YSi2 (P6/mmm) by r2SCAN -> lattice constant a 4.080 Å, lattice constant c 3.980 Å [measured: a = 3.85, c = 4.14 Å (diffraction)]
Au2Ge4HfZr (#99), Ge-site Al (next to 4 Au and 4 Hf), 1 of 16 replaced by r2SCAN -> lattice constant a 3.924 Å, lattice constant c 9.352 Å, mean distance from the doped site to its 8 nearest neighbours 2.802 Å, change in volume per atom 0.118 %
TaNb2Mo2Si10 (Fmmm) by r2SCAN -> lattice constant a 4.597 Å, lattice constant b 8.023 Å, lattice constant c 22.93 Å
Rh2YZn3 (#191), Zn-site Li, 1 of 18 replaced by r2SCAN -> lattice constant a 5.249 Å, lattice constant c 4.145 Å, mean distance from the doped site to its 8 nearest neighbours 2.585 Å, change in volume per atom -0.177 %
Ag2Mg9Sr (#191), Ag-site Pb, 1 of 12 replaced by r2SCAN -> lattice constant a 9.674 Å, lattice constant c 3.529 Å, mean distance from the doped site to its 9 nearest neighbours 3.015 Å, change in volume per atom 0.795 %
C7Ta4V3 (#166), C-site P (site 4 of 4), P doping level: 14.3% by r2SCAN -> lattice constant a 3.104 Å, lattice constant c 54.89 Å, mean distance from the doped site to its 6 nearest neighbours 2.566 Å, change in volume per atom 6.657 %
ordered ZnSe0.375Te0.625 (#156) by PBEsol -> lattice constant a 4.171 Å, lattice constant c 27.40 Å
ordered Sn0.2Si0.8 (#8), Si-site Ge (site 2 of 5), 1 of 24 replaced by r2SCAN -> lattice constant a 6.933 Å, lattice constant b 20.11 Å, lattice constant c 4.004 Å, mean distance from the doped site to its 4 nearest neighbours 2.421 Å, change in volume per atom 0.399 %
La3AuGa3Ge2 (P31m), Cd substituting for Au, 1 in 6 by r2SCAN -> lattice constant a 7.425 Å, lattice constant c 4.413 Å, mean distance from the doped site to its 9 nearest neighbours 2.929 Å, change in volume per atom 0.490 %
Mo3Ta5 (#123) by r2SCAN -> lattice constant a 3.233 Å, lattice constant c 13.00 Å
CMg2Rh6 (#225) by r2SCAN -> lattice constant a 7.861 Å
NbNiTa (#69) by r2SCAN -> lattice constant a 4.850 Å, lattice constant b 8.679 Å, lattice constant c 8.850 Å
CaCuS3Sc (#63), S-site Cl (5-fold site), 1 of 18 replaced by r2SCAN -> lattice constant a 3.745 Å, lattice constant b 12.52 Å, lattice constant c 9.775 Å, mean distance from the doped site to its nearest neighbour 2.490 Å, change in volume per atom 0.641 %
potassium cadmium trichloride (KCdCl3) (#74), Cl-site O (4-fold site), 1 of 18 replaced by HSE06 -> lattice constant a 7.218 Å, lattice constant b 10.26 Å, lattice constant c 7.219 Å, mean distance from the doped site to its 2 nearest neighbours 2.261 Å, change in volume per atom -2.477 %
CaInMg (#129) by r2SCAN -> lattice constant a 4.497 Å, lattice constant c 8.270 Å, density 3.558 g/cm³, mean distance to the nearest neighbour 3.113 Å, shortest distance between two atoms 3.025 Å
Ag3Cu (P4/nmm), Cd substituting for Ag (site 3 of 3), 1 in 24 by r2SCAN -> lattice constant a 2.893 Å, lattice constant c 15.21 Å, mean distance from the doped site to its 13 nearest neighbours 2.871 Å, change in volume per atom 0.469 %
Nb4O5 (P42/nmc), N substituting for O (site 1 of 2), 10% N by r2SCAN -> lattice constant a 6.651 Å, lattice constant c 4.808 Å, mean distance from the doped site to its 4 nearest neighbours 2.121 Å, change in volume per atom -0.343 %
Sr2ScTaO6 (C2/m), Ba substituting for Sr, 1 in 6 by HSE06 -> lattice constant a 9.882 Å, lattice constant b 5.720 Å, lattice constant c 5.734 Å, mean distance from the doped site to its 5 nearest neighbours 2.751 Å, change in volume per atom 1.139 %
LiB6C (Amm2) by r2SCAN -> lattice constant a 4.693 Å, lattice constant b 8.986 Å, lattice constant c 5.636 Å
O6Ti2U (#12) by PBEsol -> lattice constant a 9.901 Å, lattice constant b 3.728 Å, lattice constant c 6.826 Å [measured: a = 9.812, b = 3.77, c = 6.925 Å (brannerite (monoclinic), powder, diffraction, on the paper's own axes)]
Al4Ga3N7 (#8) by r2SCAN -> lattice constant a 13.62 Å, lattice constant b 3.130 Å, lattice constant c 7.663 Å
vanadium ditelluride (VTe2) (#187), Te-site Sb (site 1 of 4), Sb doping level: 12.5% by rVV10 -> lattice constant a 3.658 Å, lattice constant c 27.06 Å, mean distance from the doped site to its 3 nearest neighbours 2.835 Å, change in volume per atom -1.038 %
KIBr6 (C2/m), Cs substituting for K, 1 in 4 by PBEsol -> lattice constant a 8.511 Å, lattice constant b 11.61 Å, lattice constant c 6.503 Å, mean distance from the doped site to its 6 nearest neighbours 3.561 Å, change in volume per atom 0.915 %
AuGa2 (I4/mmm), under -1% of biaxial strain in the (001) plane by PBEsol -> lattice constant a 4.258 Å, lattice constant c 6.235 Å
LiInW2O8 (C2/c) by r2SCAN -> lattice constant a 9.595 Å, lattice constant b 11.67 Å, lattice constant c 4.946 Å [measured: a = 9.581, b = 11.591, c = 4.957 Å (293 K, powder X-ray diffraction, on the paper's own axes)]
CrRh (#65) by r2SCAN -> lattice constant a 5.717 Å, lattice constant b 6.621 Å, lattice constant c 2.670 Å, density 10.18 g/cm³, mean distance to the nearest neighbour 2.382 Å
NbCu2 (P6/mmm) by r2SCAN -> lattice constant a 4.264 Å, lattice constant c 2.579 Å, density 8.996 g/cm³, mean distance to the nearest neighbour 2.501 Å, shortest distance between two atoms 2.462 Å
B2CaPt6 (#191) by r2SCAN -> lattice constant a 5.561 Å, lattice constant c 5.486 Å, density 13.93 g/cm³, mean distance to the nearest neighbour 2.238 Å, shortest distance between two atoms 2.133 Å
Cu5PtSc6 (#65) by r2SCAN -> lattice constant a 4.578 Å, lattice constant b 13.78 Å, lattice constant c 6.494 Å, density 6.344 g/cm³, mean distance to the nearest neighbour 2.790 Å, shortest distance between two atoms 2.772 Å
Hf2Pd3In (P-3m1), Mg substituting for In, 1 in 6 by r2SCAN -> lattice constant a 4.642 Å, lattice constant c 11.47 Å, mean distance from the doped site to its 14 nearest neighbours 3.013 Å, change in volume per atom -0.371 %
CuGa2Te4 (#111), Te-site Sb, 1 of 16 replaced by r2SCAN -> lattice constant a 5.723 Å, lattice constant c 6.297 Å, mean distance from the doped site to its 3 nearest neighbours 2.630 Å, change in volume per atom -0.243 %
half-Heusler ZrNiGe (F-43m) by HSE06 -> lattice constant a 5.843 Å, density 7.412 g/cm³, mean distance to the nearest neighbour 2.530 Å, mean distance from Zr to its 4 nearest neighbours 2.530 Å